r2SCAN gives RbCuSe in F$\bar{4}$3m, cubic a density ρ of 4.333 g/cm3, an average nearest-neighbor distance ⟨d$_{NN}$⟩ of 3.050 angstrom, a unit-cell parameter a of 7.044 angstrom and an average of the 4 shortest interatomic distances from the Cu site of 3.050 angstrom.
HSE06 predicts that SrAl$_{2}$HfO$_{6}$ in P4/mmm, tetragonal has a calculated direct band gap of 4.250 eV.
MACE-MPA-0 (machine-learned potential) predicts that KYHf$_{2}$O$_{6}$ in Amm2, orthorhombic (remark: without LO-TO splitting) has a top zone-centre optical mode of 776 cm^-1.
vdW-DF gives HfSnS$_{4}$ in P2/m, monoclinic an atomic volume of 25.1 A^3/atom.
GW (G₀W₀@PBE) gives rocksalt CsF in Fm$\bar{3}$m, cubic ((001)-plane biaxial strain: +3%, cell clamped out of plane) a calculated direct band gap of 8.425 eV.
HSE03 gives MgBi$_{2}$HfO$_{6}$ in R3, rhombohedral a calculated direct band gap of 4.155 eV.
PBEsol gives FeSb$_{2}$ in Pnnm, orthorhombic (under biaxial strain of -1.5% in the (010) plane) a unit-cell parameter a of 5.689 angstrom, a lattice parameter b of 6.466 angstrom, a c lattice constant of 3.072 angstrom, a density ρ of 8.799 g/cm3, an average nearest-neighbor distance ⟨d$_{NN}$⟩ of 2.519 angstrom and a shortest Sb–X distance (X in the first shell) of 2.519 angstrom. When FeSb2 (Pnnm) is measured, a = 5.833, b = 6.538, c = 3.197 Å (diffraction, on the paper's own axes). When unstrained FeSb2 (loellingite, Pnnm) is measured, the density is 8.154 g/cm³ (298 K).
PBEsol gives TiSiO$_{4}$ in P2, monoclinic (uniaxial [001] strain of -1.5%) (remark: without LO-TO splitting) a top zone-centre optical mode of 1106 cm^-1.